First-principles data

Within DFT-PBE, ordered PtSb$_{0.5}$As$_{0.5}$ (#187) ((0001) biaxial strain, ε = +2%) (remark: doubtful: the average over energy may be far from the value at the Fermi level itself, and can even change the other way) is found to have a DOS within ~0.2 eV of E$_F$ of 0.465 states/eV per atom.
Within PW91, In5P2As2Sb (I-4m2) (remark: doubtful: it includes the strain energy of another functional's geometry) is found to have a ΔH$_f$ of -0.2 eV/atom.
Within DFT-PBEsol, YInB$_2$N$_4$ (#10) (remark: doubtful) is found to have a reciprocal of the direction-averaged inverse hole effective mass of 0.737 mₑ.
Within GW (G0W0@PBE), YTaO4 (P-4m2) (at 5 GPa) is found to have a calculated E$_g$ of 3.7 eV. Measurements on YTaO4 (phase not stated) at ambient pressure find an optical gap of 5.0 eV (luminescence excitation spectrum).
Within DFT-r2SCAN, YAl3O6 (C2/m) is found to have a volume per atom of 11 A^3/atom.
Within HSE06@PBE, Ge$_2$N$_2$O (#36) is found to have a calculated lowest direct bandgap of 4.410 eV.
Within EAM (force field), AlNi2Cu2 (R-3m) (remark: doubtful: it relaxed to a cell whose proportions differ from the given one's by over 8%; without LO-TO splitting) is found to have a highest optical phonon frequency at Γ of 289 1/cm.
Within DFT (LDA), gallium phosphide (GaP) is found to have an ε(0) of 12. In experiments on it, the static permittivity is 11.1 (zincblende, 298 K).
Within PET-OMat-S (machine-learned potential), intermetallic TiTaWCo$_9$ (#156) (uniaxial strain ε = -1.2% along [0001]) is found to have a volume per atom of 12 A^3/atom.
Within PBE+D3, In$_4$Ga$_4$S$_3$Se$_5$ (#156) (under +6.75% shear between [1$\bar{1}$00] and [0001]) (remark: doubtful: the cell's symmetry or starting geometry may have kept it from a lower structure) is found to have a reciprocal of the direction-averaged inverse hole effective mass of 0.374 mₑ.
GeSiO4 (C2) (+1% biaxial strain in the (010) plane) was studied in DFT-HSE06, where its calculated lowest direct bandgap equals 5.706 eV.
SrFeNO2 (P4/mmm) was studied in AM05, where its net spin moment equals 0.4 μB per atom.
tantalum germanide (TaGe) (#225) (using the HfGe cell parameters) was studied in optB86b-vdW (remark: doubtful), where its mean carrier speed at the Fermi energy equals 5.455 10⁵ m/s.
Within SCAN, InScN2 (P3m1) (remark: doubtful: it includes the strain energy of another functional's geometry) is found to have a ΔH$_f$ of -1.0 eV/atom.
Within mBJ, PbSi2C3 (Imm2) (+2.4% uniaxial strain along [010], other dimensions held) is found to have an average electron effective mass of 0.32 mₑ.
intermetallic IrCuAl (#12) (pressurized to 2 GPa) was studied in DFT-PBE, where its volume per atom equals 13 A^3/atom.
Within DFT-PBE, manganese tin selenide (MnSnSe$_3$) (#146) is found to have a net spin moment of 0.7 μB per atom.
Within DFT-PBEsol, yttrium gallium nitride (Y$_7$GaN$_8$) (#156) (using the In$_7$GaN$_8$ cell parameters) is found to have a reciprocal of the direction-averaged inverse hole effective mass of 2.241 mₑ.
Within MACE-MPA-0 (machine-learned potential), barium strontium zirconium oxide (BaSrZr$_2$O$_6$) (#38) (uniaxial strain ε = +1.5% along [010]) is found to have a strain energy per atom of 2.095 meV per atom and a stress along the uniaxial loading direction (positive for tension) of 2.954 GPa.
Within DFT-PBE, neodymium nickel oxide (Nd$_2$NiO$_4$) (#139) is found to have a volume per atom of 13 A^3/atom. Measurements on it find a volume of 12.96 Å³/atom (diffraction).
Within MACE-MPA-0+D3(BJ) (machine-learned potential), aluminum oxide (Al$_2$O$_3$) (#148) is found to have a relative energy E$_{rel}$ (reference: Cmc21 structure) of -52.73 meV per atom.
BaMgSeTe (#160) was studied in PBE0@PBE, where its calculated lowest direct bandgap equals 3.095 eV.
Within r²SCAN+D3(BJ), hafnium zirconium titanium selenide (HfZr$_2$TiSe$_8$) (#10) ((100) biaxial strain, ε = -0.5%) is found to have an a-axis lattice constant of 6.149 Å, a b-axis length of 3.703 Å, a c-axis lattice parameter of 12.81 Å, a ρ of 5.922 g/cm3, a mean nearest-neighbour (NN) spacing of 2.622 Å and a shortest Zr nearest-neighbour distance of 2.656 Å.
Within MACE-MPA-0 (machine-learned potential), Ga$_2$Al$_2$PSb$_3$ (#160) is found to have a volume per atom of 28 A^3/atom.
tin zirconium titanium oxide (Sn$_2$ZrTiO$_6$) (#25) (using the Pb$_2$ZrTiO$_6$ cell parameters) was studied in DFT-r2SCAN (remark: doubtful), where its reciprocal of the direction-averaged inverse hole effective mass equals 0.534 mₑ.
Within PET-OMat-S (machine-learned potential), Cu6S3SeTe2 (P3m1) (remark: without LO-TO splitting) is found to have a highest optical phonon frequency at Γ of 327 1/cm.
CoPt (Pm-3m) was studied in DFT (LDA), where its volume per atom equals 13 A^3/atom. In experiments on CoPt (P4/mmm), the volume is 13.34 Å³/atom (diffraction).
Within DFT-HSE06, chalcopyrite AgAlSe2 (I-42d) is found to have a calculated E$_g$ of 2.2 eV. In experiments on it, the band gap is 2.55 eV (chalcopyrite).
Ti$_3$SiO$_8$ (#65) was studied in PBE0, where its calculated lowest direct bandgap equals 3.871 eV.
Within DFT-PBEsol, AgCu2Sn (Amm2) is found to have an a-axis lattice constant of 4.371 Å, a b-axis length of 5.660 Å, a c-axis lattice parameter of 9.949 Å, a ρ of 9.543 g/cm3, a mean nearest-neighbour (NN) spacing of 2.685 Å and a shortest Cu nearest-neighbour distance of 2.613 Å.
Within DFT-PBEsol, Fe3Al (Fm-3m) (at 5 GPa) is found to have a lowest zone-centre optic mode frequency (negative when imaginary) of 226.9 1/cm.
Within r²SCAN+D4, rock salt AgCl (uniaxial strain ε = +1.5% along [001]) is found to have a lowest zone-centre optic mode frequency (negative when imaginary) of 103.0 1/cm and an orientationally averaged electronic relative permittivity ε$_r$,∞ of 4.558. When unstrained AgCl (Fm-3m) is measured, the electronic permittivity is 4 (square of refractive index).